TaTeI3 (space group C2/c), (13-1)-oriented surface / r²SCAN / surface energy: 0.1 J/m^2
Bi2TiO5 (space group Cmc21), (010)-oriented surface / r²SCAN / surface energy: 0.7 J/m^2
Ba8As2S5 (space group I4/mmm), neutral sulfur vacancy defect / r2SCAN+rVV10 / total magnetic moment change ΔM upon vacancy formation: 0.00 μB
Sr3In4Ga2As6 (space group C2/m) / r²SCAN / density: 5.33 g cm⁻³ / decomposition energy ΔEd (compound minus competing phases): 22 meV/atom / cohesive energy: 3.30 eV atom⁻¹ / N(EF): 0.00 per eV per atom
Cs2KYH6 (space group Fm-3m) / r²SCAN / net magnetization: 0.0 μB/atom
hexagonal antiperovskite Ba3SbN (space group P63/mmc) / r2SCAN+rVV10 / heat of formation: -1.1 eV atom⁻¹
Ca2Sb (space group I4/mmm), (110) surface / r²SCAN / surface energy: 0.6 J/m^2
Li16O7(O2) (space group I4/mmm) / HSE / heat of formation: -1.8 eV atom⁻¹
Mg3Zn2O5 (space group R-3m) / the study of doping limits (r2SCAN, against HSE06's band edges) / p-type pinning level E_pin − E_VBM: 0.56 eV / E_CBM − E_pin for n-type doping: 0.82 eV
cesium tetrathioarsenate (space group Pnma), (021)-oriented surface / r2SCAN+rVV10 / surface energy: 0.3 J/m^2
In4TiO4 (space group I-4) / r2SCAN+rVV10 / cell volume per atom: 19 A^3/atom
Na4Ga3Ge3O12(OH) (space group Cc) / r²SCAN / heat of formation: -1.9 eV atom⁻¹
Ca3Pb2SnTe6 (space group C2/m) / r2SCAN+rVV10 / heat of formation: -1.1 eV atom⁻¹
monoclinic gallium sesquisulfide / HSE / calculated min. direct gap: 3.06 eV / density: 3.53 g cm⁻³ / decomposition energy ΔEd (compound minus competing phases): -24 meV/atom; vs experiment: band gap = 3.05 eV (monoclinic, single crystal, 300 K, thermoreflectance), density = 3.7 g/cm³ (monoclinic, 298 K)
AcTaO4 (space group Pnma) / r2SCAN+rVV10 / B0: 117 GPa
ThMo6Te8 (space group R-3), neutral tellurium vacancy defect / r²SCAN / total magnetic moment change ΔM upon vacancy formation: 0.00 μB